First-principles data

BAsTe3 (R3c, #161) by r²SCAN+rVV10 → formation energy from the elements 0.26 eV/atom
Ni2ZnSi (P21/m, #11) by r²SCAN → formation energy from the elements -0.32 eV/atom
NaTbO2 (C2, #5) by r²SCAN → formation energy from the elements -3.05 eV/atom
KCo2O4 (I-4, #82) by r²SCAN+U → formation energy from the elements -1.16 eV/atom
LiTl2VO4 (I-4, #82) by r²SCAN → formation energy from the elements -1.92 eV/atom
LuBiPoSe2 (R3m) by optB86b-vdW → formation energy from the elements -1.00 eV/atom
Na3WN3 (Aem2, #39) by r²SCAN → formation energy from the elements -0.58 eV/atom [expt.: Na3WN3 (Cc): formation enthalpy -358.7 kJ/mol (high-temperature calorimetry)]
ScTaVB6 (P6mm, #183) by r²SCAN → formation energy from the elements -0.85 eV/atom
NaPN2 (Pna21, #33) by r²SCAN → formation energy from the elements -0.79 eV/atom
ordered WSe0.5S1.5 (P-6m2, #187) by r²SCAN+D4 → formation energy from the elements -0.83 eV/atom
tellurantimony (Sb2Te3) by vdW-DF3-opt2 → formation energy from the elements -0.12 eV/atom [expt.: formation enthalpy -56.5 kJ/mol (rhombohedral, 298 K)]
MgPdSn (Pnma, #62) by PBE → formation energy from the elements -0.52 eV/atom